Computed values

Q: What does SCAN give for the Sc-Hf-Cu compound Sc₂HfCu₂ in P3̄m1?
A: The volume is 18.9 Å³/atom.

Task: estimate the r2SCAN meta-GGA result for LiBa₂AgP₂ (lithium barium silver phosphide) in P6̄m2.
Answer: volume 25.8 Å³/atom

Q: What does MACE-MPA-0+D3(BJ) (machine-learned potential) give for ordered Cd₀.₅Hg₀.₅Se in I4̄2d?
A: The volume is 29.3 Å³/atom.

Q: What does LAK give for Si₄C₃Ge in Pmm2 (P = 3 GPa)?
A: The volume is 12.3 Å³/atom.

Q: What does r2SCAN meta-GGA give for Pb₄CaSe₃S₂ in Cm?
A: The volume is 27.8 Å³/atom.

Task: estimate the HSE12 result for PbHgS₂ (lead mercury sulfide) in P3m1.
Answer: volume 30.3 Å³/atom

Task: estimate the DFT-LDA result for LaPt3P in P4mm.
Answer: volume 17.7 Å³/atom

Task: estimate the MACE-MPA-0+D3(BJ) (machine-learned potential) result for Sc₂GeS₄ in R3̄m.
Answer: volume 21.6 Å³/atom

Q: What does HSEsol give for InGa₂Al₃Sb₆ (indium gallium aluminum antimonide) in P3m1 (P = 1 GPa)?
A: The volume is 28.9 Å³/atom.

Q: What does DFT (PBEsol) give for Au3Cu5 in Cmmm (at 12 GPa)?
A: The volume is 12.8 Å³/atom.

Task: estimate the r²SCAN+D3(BJ)-ATM result for the Ba-Cd-Pt-In compound BaCdPt₂In in F222.
Answer: volume 23.7 Å³/atom

Experiment gives MgTiO3 (R-3) a volume of 10.25 Å³/atom (diffraction).
Task: estimate the PET-OMat-S (machine-learned potential) result for ilmenite-type magnesium titanate.
Answer: volume 10.5 Å³/atom

In experiments on unstrained PbSe (Fm-3m), the volume is 28.71 Å³/atom (diffraction).
Q: What does DFT-LDA give for rock-salt lead selenide ((110)-plane biaxial strain: +1.2%)?
A: The volume is 28.0 Å³/atom.

Task: estimate the HSE06 hybrid DFT result for HfZrSi (hafnium zirconium silicide) in Ima2.
Answer: volume 19.0 Å³/atom

Task: estimate the DFT (PBEsol) result for LaNi₂Ge (lanthanum nickel germanide) in R3̄m.
Answer: volume 17.5 Å³/atom

Q: What does r2SCAN meta-GGA give for ordered Ag₂Si₀.₅Ge₀.₅S₃ in Cm?
A: The volume is 21.7 Å³/atom.

Q: What does rMS-RPBEl give for TaNb₅N₆ (tantalum niobium nitride) in P6̄2m?
A: The volume is 10.6 Å³/atom.

Q: What does DFT (PBEsol) give for Ga₃InN₃As in Cm ((010)-plane biaxial strain: +3%)?
A: The volume is 15.2 Å³/atom.

Task: estimate the r2SCAN meta-GGA result for the Al-La-Pt compound AlLaPt in P4/nmm.
Answer: volume 22.2 Å³/atom

Q: What does r2SCAN meta-GGA give for Na₂BiInS₄ (sodium bismuth indium sulfide) in P2/m?
A: The volume is 22.5 Å³/atom.

Task: estimate the DFT-LDA result for YAgP (yttrium silver phosphide) in P6̄m2.
Answer: volume 18.8 Å³/atom

Task: estimate the DFT (PBEsol) result for ordered SrLuCuSe₁.₅S₁.₅ in Cm.
Answer: volume 21.6 Å³/atom

Task: estimate the r²SCAN+D3(BJ) result for HfPt₂S₆ (hafnium platinum sulfide) in R3̄.
Answer: volume 20.4 Å³/atom

Task: estimate the optB88-vdW result for dititanium carbide in P3̄m1.
Answer: volume 13.2 Å³/atom

Task: estimate the PET-OMat-S (machine-learned potential) result for InAgGeTeS₃ in P1.
Answer: volume 28.0 Å³/atom

When NbSe2 (P63/mmc) is measured, the volume is 21.44 Å³/atom (diffraction).
Task: estimate the rev-vdW-DF2 result for niobium diselenide in P6₃/mmc.
Answer: volume 24.3 Å³/atom

Task: estimate the DFT (PBEsol) result for the Hf-Au-Al compound HfAuAl in F4̄3m (remark: doubtful: two programs disagree under PBEsol).
Answer: volume 20.0 Å³/atom

Q: What does TPSS give for Al₃NiCoIrZr₃ in P6̄?
A: The volume is 16.2 Å³/atom.

Task: estimate the vdW-DF-C09 result for In2Ga2N3Sb in R3m.
Answer: volume 17.7 Å³/atom

Q: What does SevenNet-l3i5 (machine-learned potential) give for ZrVAs (zirconium vanadium arsenide) in I4/mmm?
A: The volume is 16.6 Å³/atom.

Q: What does HSE12s give for LaZnSi in P63/mmc?
A: The volume is 22.7 Å³/atom.

In experiments on As2S3 (P21/c), the volume is 23.14 Å³/atom (diffraction).
Task: estimate the DFT-LDA result for arsenic trisulfide in Pnma.
Answer: volume 19.9 Å³/atom